DFT results

When Fe2N (space group P-3m1) is calculated with WC, the electronic density of states near the Fermi level (within about 0.2 eV) is 1.066 states/eV per atom, the mean magnitude of the group velocity on the Fermi surface is 2.552 10⁵ m/s, the spin polarisation in the vicinity of the Fermi level is -49.30 % and the maximum spin magnetic moment on a single atom is 1.611 μB. As measured, Fe2N (Pbcn) has an ordered moment of 0.06 μB (for Fe, average moment per Fe).

When Ir2GaB2 (space group I4/mmm) is calculated with HSE06, the electronic density of states near the Fermi level (within about 0.2 eV) is 0.296 states/eV per atom.

When Mn3O (space group P6322) (on the lattice of Mn3N) is calculated with PBEsol, the electronic density of states near the Fermi level (within about 0.2 eV) is 1.339 states/eV per atom, the spin polarisation in the vicinity of the Fermi level is -0.61 % and the maximum spin magnetic moment on a single atom is 0.926 μB.

When B2 PbS is calculated with r2SCAN, the electronic density of states near the Fermi level (within about 0.2 eV) is 0.216 states/eV per atom and the mean magnitude of the group velocity on the Fermi surface is 3.896 10⁵ m/s.

We ran PBEsol on the Co-Ni-Pd compound Co$_{8}$NiPd (space group P3m1) and found that its electronic density of states near the Fermi level (within about 0.2 eV) is 0.865 states/eV per atom, its spin polarisation in the vicinity of the Fermi level is -61.48 % and its maximum spin magnetic moment on a single atom is 1.697 μB.

When Heusler Ni$_{2}$CuSn (under uniaxial strain of +2% in the [110] direction) is calculated with SOGGA11, the electronic density of states near the Fermi level (within about 0.2 eV) is 0.658 states/eV per atom, the mean magnitude of the group velocity on the Fermi surface is 5.189 10⁵ m/s, the strain energy per atom is 0.289 meV/atom and the σ (uniaxial, tension positive) is 0.174 GPa.

When the Ta-Nb-Hg compound Ta$_{2}$Nb$_{3}$Hg (space group Cmmm) is calculated with vdW-DF-C09, the electronic density of states near the Fermi level (within about 0.2 eV) is 0.939 states/eV per atom.

When Ga2Te5 (space group C2/m) is calculated with r2SCAN, the electronic density of states near the Fermi level (within about 0.2 eV) is 0.432 states/eV per atom.